First-principles data

When orthorhombic ZnGeN2 (Pna21) is calculated with r²SCAN (remark: without LO-TO splitting), the top optical phonon is 785 cm-1. Experimentally, it has a highest zone-centre phonon of 785.9 cm⁻¹ (single crystal, polarized micro-Raman).